First-principles data

tetragonal Ag2 Cs2 F9 (space group I-42m) was studied in DFT-r2SCAN, where its largest local moment equals 0.72 μ_B, its magnetic polarization J equals 0.05 T and its energetic preference for ferromagnetism over the lowest-lying alternative ordering equals 0.0 meV per magnetic atom.

Within DFT-PBE, tetrataenite (FeNi) is found to have a largest local moment of 2.67 μ_B, a magnetic polarization J of 1.68 T, a magnitude of the spin polarization at the Fermi level of 46 % and an energetic preference for ferromagnetism over the lowest-lying alternative ordering of 76 meV per magnetic atom. When Fe0.5Ni0.5 (alloy, Fm-3m) is measured, the ordered moment is 2.6 μB (for Fe, neutron diffraction and magnetometry). When FeNi (Fm-3m) is measured, the saturation magnetisation is 1.6 T (nominal composition, typical value).

Within PBE+U, hematite (diiron trioxide) is found to have a largest local moment of 3.78 μ_B, a magnetic polarization J of 0.00 T and an energetic preference for ferromagnetism over the lowest-lying alternative ordering of -313 meV per magnetic atom. When it is measured, the ordered moment is 5 μB (α, corundum, for Fe) and the saturation magnetisation is 0.00276 T (hematite (α), weak parasitic ferromagnetism, approximate).

Within r²SCAN+U, SrCa3MnO5 (space group Cm) is found to have a largest local moment of 4.32 μ_B, a magnetic polarization J of 0.00 T and an energetic preference for ferromagnetism over the lowest-lying alternative ordering of -8 meV per magnetic atom.

Within DFT-PBE, tetragonal Eu1 Fe2 P2 (space group I4/mmm) is found to have a largest local moment of 6.66 μ_B, a magnetic polarization J of 1.03 T, a magnitude of the spin polarization at the Fermi level of 36 % and an energetic preference for ferromagnetism over the lowest-lying alternative ordering of 10 meV per magnetic atom. As measured, it has a saturation moment per atom of 1.34 μB (ThCr2Si2-type, powder, 2 K, magnetization vs field).

L12 Ni<sub>3</sub>In was studied in DFT-PBEsol, where its largest local moment equals 0.25 μ_B, its magnetic polarization J equals 0.16 T, its magnitude of the spin polarization at the Fermi level equals 63 % and its energetic preference for ferromagnetism over the lowest-lying alternative ordering equals 5 meV per magnetic atom.

Within DFT-r2SCAN, CoPd2Pt2 (space group I4/mmm) (remark: the magnetic order is undecided) is found to have a largest local moment of 2.29 μ_B, a magnetic polarization J of 0.54 T, a magnitude of the spin polarization at the Fermi level of 49 % and an energetic preference for ferromagnetism over the lowest-lying alternative ordering of 2 meV per magnetic atom.

Within DFT-r2SCAN, orthorhombic Ag1 O4 P1 Rb1 (space group Pccm) is found to have a largest local moment of 0.38 μ_B, a magnetic polarization J of 0.00 T and an energetic preference for ferromagnetism over the lowest-lying alternative ordering of -58.5 meV per magnetic atom.

Within DFT-r2SCAN, Ni2RuSe6 (space group Pbca) is found to have a largest local moment of 1.20 μ_B, a magnetic polarization J of 0.00 T and an energetic preference for ferromagnetism over the lowest-lying alternative ordering of -105 meV per magnetic atom.

Within DFT-r2SCAN, tetragonal Fe4 Lu1 P2 (space group P4<sub>2</sub>/mnm) is found to have a largest local moment of 2.65 μ_B, a magnetic polarization J of 1.26 T, a magnitude of the spin polarization at the Fermi level of 59 % and an energetic preference for ferromagnetism over the lowest-lying alternative ordering of 42 meV per magnetic atom.

MnAg4O2 (space group R-3m) was studied in DFT-r2SCAN, where its largest local moment equals 2.92 μ_B, its magnetic polarization J equals 0.00 T, its magnitude of the spin polarization at the Fermi level equals 0.0 % and its energetic preference for ferromagnetism over the lowest-lying alternative ordering equals -52 meV per magnetic atom.

orthorhombic NaFeF<sub>4</sub> (sodium tetrafluoroferrate(III)) (space group Cmc2<sub>1</sub>) was studied in DFT-r2SCAN, where its largest local moment equals 3.95 μ_B, its magnetic polarization J equals 0.00 T and its energetic preference for ferromagnetism over the lowest-lying alternative ordering equals -132 meV per magnetic atom.

Within r²SCAN+rVV10, tetragonal Cd4 Mn1 Se5 (space group I-4) is found to have a largest local moment of 4.29 μ_B, a magnetic polarization J of 0.00 T and an energetic preference for ferromagnetism over the lowest-lying alternative ordering of -4 meV per magnetic atom.

orthorhombic Co1 Cs4 I2 O2 (space group Immm) was studied in r²SCAN+rVV10, where its largest local moment equals 1.99 μ_B, its magnetic polarization J equals 0.00 T and its energetic preference for ferromagnetism over the lowest-lying alternative ordering equals -177 meV per magnetic atom.

monoclinic Nb1 O4 Tc1 (space group C2/m) was studied in DFT-r2SCAN, where its largest local moment equals 1.08 μ_B, its magnetic polarization J equals 0.00 T, its magnitude of the spin polarization at the Fermi level equals 0.0 % and its energetic preference for ferromagnetism over the lowest-lying alternative ordering equals -27 meV per magnetic atom.

monoclinic Cr2 K1 Mn2 O8 (space group Cm) was studied in DFT-r2SCAN, where its largest local moment equals 2.56 μ_B, its magnetic polarization J equals 0.00 T and its energetic preference for ferromagnetism over the lowest-lying alternative ordering equals -11 meV per magnetic atom.

rhombohedral P2 S3 U5 (space group R-3m) was studied in DFT-r2SCAN (remark: the magnetic order is undecided), where its largest local moment equals 2.25 μ_B, its magnitude of the spin polarization at the Fermi level equals 30 % and its energetic preference for ferromagnetism over the lowest-lying alternative ordering equals 9 meV per magnetic atom.

CeMn3Rh3As4 (space group P-6m2) was studied in DFT-r2SCAN, where its largest local moment equals 3.69 μ_B, its magnetic polarization J equals 0.00 T, its magnitude of the spin polarization at the Fermi level equals 0.0 % and its energetic preference for ferromagnetism over the lowest-lying alternative ordering equals -92 meV per magnetic atom.

Within DFT-PBE, monoclinic Hf3 Mn2 O13 Ta2 (space group Cm) is found to have a largest local moment of 4.03 μ_B, a magnetic polarization J of 0.00 T and an energetic preference for ferromagnetism over the lowest-lying alternative ordering of -29 meV per magnetic atom.

monoclinic Fe3 Nb2 O12 Ti2 (space group C2/m) was studied in DFT-PBE, where its largest local moment equals 3.22 μ_B, its magnetic polarization J equals 0.00 T and its energetic preference for ferromagnetism over the lowest-lying alternative ordering equals -25 meV per magnetic atom.

Within r²SCAN+U, MnFe2TcO6 (space group R3) is found to have a largest local moment of 4.05 μ_B, a magnetic polarization J of 0.22 T and an energetic preference for ferromagnetism over the lowest-lying alternative ordering of -255 meV per magnetic atom.

cubic Ba3 O12 Os2 Zr2 (space group Pn-3m) was studied in DFT-HSE06, where its largest local moment equals 1.38 μ_B, its magnetic polarization J equals 0.00 T and its energetic preference for ferromagnetism over the lowest-lying alternative ordering equals -83 meV per magnetic atom.

Within r²SCAN+U, monoclinic Co1 F6 Li3 (space group C2/m) (remark: the magnetic order is undecided) is found to have a largest local moment of 3.18 μ_B, a magnetic polarization J of 0.00 T and an energetic preference for ferromagnetism over the lowest-lying alternative ordering of 0.0 meV per magnetic atom.

Within r²SCAN+U+rVV10, tetragonal Cr2 O6 V1 (space group P4<sub>2</sub>/mnm) is found to have a largest local moment of 2.08 μ_B, a magnetic polarization J of 0.68 T, a magnitude of the spin polarization at the Fermi level of 100 % and an energetic preference for ferromagnetism over the lowest-lying alternative ordering of 45.5 meV per magnetic atom.